Computed values

At the r²SCAN+rVV10 level, O4Pb3 [No. 12] shows a formation energy of -1.2 eV/atom. When O4Pb3 (P42/mbc) is measured, the formation enthalpy is -718.6 kJ/mol, or -1.064 eV/atom (298 K, Kubaschewski thermochemical tables).
According to r²SCAN, Mn2P2U [No. 139] has a formation energy of -0.8 eV/atom.
According to r²SCAN+U, Ni3O6Zn [No. 146] has a formation energy of -1.0 eV/atom.
At the r²SCAN level, C2IrLa [No. 38] shows a formation energy of -0.4 eV/atom.
According to r²SCAN+rVV10, CaClH3O4Si [No. 143] has a formation energy of -2.0 eV/atom.
According to r²SCAN+D4, F6O4S3 [No. 8] has a formation energy of -1.5 eV/atom.
According to r²SCAN, F5MnRb2 [No. 123] has a formation energy of -3.0 eV/atom.
At the HSEsol level, AuCl6CuK2 [No. 14] shows a formation energy of -1.2 eV/atom.
According to r²SCAN, TlGaO2 [I-42d] has a formation energy of -1.5 eV/atom.
According to HSE, CoLa2NiO6 [No. 14] has a formation energy of -2.4 eV/atom.
According to r²SCAN, Chevrel-phase Mo6S8Sn has a formation energy of -0.8 eV/atom.
According to r²SCAN, LiMnSe2 [No. 187] has a formation energy of -0.9 eV/atom.
According to r²SCAN+rVV10, HInO2 [No. 198] has a formation energy of -1.6 eV/atom.
At the HSE06+D3 level, BiClO2Zn [No. 4] shows a formation energy of -1.3 eV/atom.
At the r²SCAN level, K2O6Pd3 [No. 2] shows a formation energy of -0.9 eV/atom.
According to r²SCAN+U, Ba2CoO6Pt [No. 12] has a formation energy of -1.9 eV/atom.
According to HSE, CuTe [P-6m2] has a formation energy of -0.1 eV/atom. In experiments on CuTe (Pmmn), the formation enthalpy is -6 kcal/mol (298 K).
According to r²SCAN, LaO4Ta [No. 141] has a formation energy of -3.4 eV/atom.
At the HSE level, AgTeTl [No. 62] shows a formation energy of -0.3 eV/atom. Experimentally, it has a formation enthalpy of -63.59 kJ/mol (298 K, EMF).
At the r²SCAN level, Au3Ga5Y2 [No. 115] shows a formation energy of -0.6 eV/atom.
At the r²SCAN level, YWO4Br [C2/m] shows a formation energy of -2.7 eV/atom.
According to r²SCAN+rVV10, F3OTa [No. 87] has a formation energy of -3.3 eV/atom.
At the r²SCAN+U level, Fe3O4 [I41/amd] shows a formation energy of -1.6 eV/atom. As measured, Fe3O4 (cubic, Fd-3m) has a formation enthalpy of -1118 kJ/mol, or -1.655 eV/atom.
According to r²SCAN, AsCuLi2 [No. 216] has a formation energy of -0.5 eV/atom.
According to r²SCAN, BLiRu [No. 70] has a formation energy of -0.3 eV/atom.
At the r²SCAN+rVV10 level, BrPdTe [No. 11] shows a formation energy of -0.4 eV/atom.
According to GGA-PBE, CrS2 [No. 13] has a formation energy of -0.6 eV/atom.
According to r²SCAN, tetragonal IrV has a formation energy of -0.6 eV/atom.
According to r²SCAN, Ga2Te5 [I4/m] (no spin) has a formation energy of -0.3 eV/atom.
According to r²SCAN, AlAu4 [No. 83] has a formation energy of -0.2 eV/atom.
At the r²SCAN level, Li2MgO4Ti [No. 91] shows a formation energy of -2.9 eV/atom.
According to GGA-PBE, BFe [No. 63] has a formation energy of -0.4 eV/atom. In experiments on BFe (Pnma), the formation enthalpy is -71.2 kJ/mol (powder, 298 K).